First-principles data

Crystal, Symmetry, System, expt., Functional, Remark, Result
HfWCr4, F-43m, -, -, LDA, -, mean density of states in a window of roughly ±0.4 eV centred on E_F 1.068 states/eV per atom
orthorhombic Rb2SbF5(001) slab, No. 63, 6.8 Å thin film, -, HISS+SOC, -, ionization potential (IP) 7.13 eV
tetragonal Hf5Pt3, No. 140, "neutral Hf-site vacancy (4-fold site), periodic cell with 32 atoms", -, r²SCAN, -, mean outward relaxation of the nearest neighbours around the defect -0.205 Å; maximum host-atom displacement 0.259 Å
monoclinic InVO4, No. 12, -, "a = 10.271, b = 9.403, c = 7.038 Å (powder X-ray diffraction, on the paper's own axes)", r²SCAN, -, unit-cell parameter a 10.30 Å; unit-cell edge length b 9.429 Å; unit cell dimension c 7.059 Å; β angle of the conventional unit cell 104.8 °
trigonal Mg6Ir2Ag, No. 164, "Cd atom occupying a Mg lattice site (next to 4 Ir and 10 Mg), sublattice concentration 1/24", -, OFR2, -, mean density of states in a window of roughly ±0.4 eV centred on E_F 0.388 states/eV per atom
Ta2NbW5, P2/m, -, -, v2-sregTM, -, mean density of states in a window of roughly ±0.4 eV centred on E_F 0.584 states/eV per atom
monoclinic CuZnF5, No. 15, "neutral Zn-site vacancy, periodic cell with 28 atoms", -, HLE16, not the ground state, total spin magnetic moment of the cell 6 μB; largest on-site spin moment 0.849 μB
orthorhombic TlSn2Br5, No. 69, "Cd atom occupying a Tl lattice site, sublattice concentration 1/4", -, HSE, -, calculated widest band gap in the vicinity of the Fermi level 1.385 eV; calculated E_gap (HOMO-LUMO) 1.039 eV; total spin magnetic moment of the cell 1 μB; largest on-site spin moment 0.441 μB
rhombohedral B5P2As2Sb, No. 160, "neutral H interstitial defect, pure-element reservoirs, 30-atom supercell", -, GGA-PBEsol, -, formation enthalpy 1.45 eV
Sr2AuZn3, Fmmm, "neutral Sr vacancy (next to 4 Au and 8 Zn), 36-atom cell", -, r²SCAN, -, mean outward relaxation of the nearest neighbours around the defect -0.020 Å; maximum host-atom displacement 0.073 Å
Ti4SiC2S, P-6m2, "P substituting for C, 1 in 8", -, SevenNet-l3i5 (machine-learned potential), -, energy of substitution 0.29 eV
tetragonal Ru5Ir4, No. 139, -, -, SG4, -, calculated E_gap 0.00 eV
rhombohedral PtAgCu5Al, No. 160, "Pb atom occupying an Ag lattice site, sublattice concentration 1/4", -, r2SCAN-L, -, mean density of states in a window of roughly ±0.4 eV centred on E_F 0.326 states/eV per atom
triclinic SrSi7P10, No. 1, "Te atom occupying a P lattice site (site 10 of 10), dopant: Te, 10%", -, r²SCAN, -, calculated widest band gap in the vicinity of the Fermi level 0.611 eV; calculated E_gap (HOMO-LUMO) 0.000 eV
orthorhombic V3C(010) slab, No. 62, 9.8 Å thin film, -, HSE, doubtful: it includes the strain energy of another functional's geometry, γ_surf 3.13 J/m2
trigonal MgZn3S2Se2, No. 156, "Te atom occupying a S lattice site (site 2 of 4), sublattice concentration 1/12", -, SG4, doubtful: it includes the strain energy of another functional's geometry, energy of substitution 0.81 eV